Within PET-OMat-S (machine-learned potential), Nb7NiZr in Imm2, no. 44 is found to have a volume of 18.0 A^3/atom. Within HSE06, Br3Cl2Cs2In in Cm, no. 8 (remark: doubtful: this method may have relaxed the cell to another structure than the given one) is found to have a volume of 42.5 A^3/atom. Within EAM (force field), TiW3 in Fm-3m, no. 225 is found to have a volume of 16.3 A^3/atom. Within MACE-MPA-0 (machine-learned potential), Y2Pd5SiGe in P4mm is found to have a volume of 17.7 A^3/atom. CS3Sc4 in I4/mmm, no. 139 was studied in PET-OMat-S (machine-learned potential), where its volume equals 16.7 A^3/atom. As4HfSc7 in I-42m, no. 121 was studied in r2SCAN, where its volume equals 19.9 A^3/atom. Within PET-OMAD-S (machine-learned potential), Mg6SrZn4 in P-6m2, no. 187 is found to have a volume of 20.9 A^3/atom. LaIrSbO6 in P312 was studied in PBEsol, where its volume equals 13.8 A^3/atom. Within r²SCAN+D3(BJ), PtSSe in Cm is found to have a volume of 19.8 A^3/atom. Within HSE06, Pb2HgF6 in Immm is found to have a volume of 16.5 A^3/atom. Within SevenNet-l3i5 (machine-learned potential), monoclinic fergusonite lutetium orthoniobate is found to have a volume of 12.1 A^3/atom. hafnium disilicide in P21/m, no. 11 was studied in vdW-DF2, where its volume equals 17.6 A^3/atom. Experimentally, HfSi2 (Cmcm) has a volume of 16.23 Å³/atom (diffraction).